Compound, Space group, System, Theory, Remark, Result, observed
Nb5B2P, #69, "substitutional As impurity at the P site, 1-in-4 replacement", PBEsol, -, substitution energy 0.92 eV, -
Ca2NiCuSn4, Amm2, "(110) surface, 7.8 Å film", LDA, -, work function 4.07 eV, -
Mg2YGe2, I4/mmm, -, HSE06, -, density of states within about 0.4 eV of the Fermi level 0.355 states/eV per atom, -
Ca4RhAg3, R-3m, -, PBEsol, -, lowest optical phonon at the zone centre (negative if imaginary) 52.15 cm⁻¹, -
SrMgZn2Si2, C2/m, -, AM05, -, density of states within about 0.4 eV of the Fermi level 0.214 states/eV per atom, -
(100)-oriented LaPtPdAl2 surface, #129, d_slab = 4.4 Å, HSE12s, doubtful: it includes the strain energy of another functional's geometry, surface energy 1.27 J/m2, -
CsTlCu2Cl4, #23, -, r²SCAN, -, calculated smallest direct gap 3.183 eV, -
CuInCl4, I-4, -, LDA, doubtful: it includes the strain energy of another functional's geometry, formation energy -0.99 eV/atom, -
InSiS3, #162, "nanosheet, 2 monolayers", rev-vdW-DF2, -, calculated smallest direct gap 1.844 eV, -
silver gallium selenide (AgGaSe2), #115, "neutral antisite Ag on the Se sublattice, 32-atom supercell", v2-sregTM, "doubtful: the moment doesn't fit the electron count, so bands are partly filled on this k-mesh", net spin moment of the cell 0.560 μB; largest spin moment on one atom 0.061 μB, -
(0001)-oriented SrCa8Bi6 surface, #148, d_slab = 14.5 Å, vdW-DF3-opt1, -, calculated band gap 0.91 eV, -
Sc5Ir4In, #123, -, PET-OMat-S (machine-learned potential), -, lowest optical phonon at the zone centre (negative if imaginary) 40.88 cm⁻¹, -
Bi2GeO5, #36, -, G0W0+BSE, -, reflectance at 589 nm 15.07 %; refractive index at 589 nm 2.269, -
Mo6S7Br, P1, close pair, LDA, doubtful: it includes the strain energy of another functional's geometry, interaction energy of the pair (negative for attraction) 1.170 eV, -
magnesium orthosilicate (Mg2SiO4), #36, "substitutional Re impurity at the Mg site (4-fold site), 1-in-12 replacement", HSE06, doubtful, calculated widest gap near the Fermi level 2.183 eV, undoped Mg2SiO4 (Pnma): optical gap 8.4 eV (optical absorption and reflectivity)
Ni2CuAl4, #12, -, optPBE-vdW, doubtful, density of states within about 0.4 eV of the Fermi level 0.321 states/eV per atom, -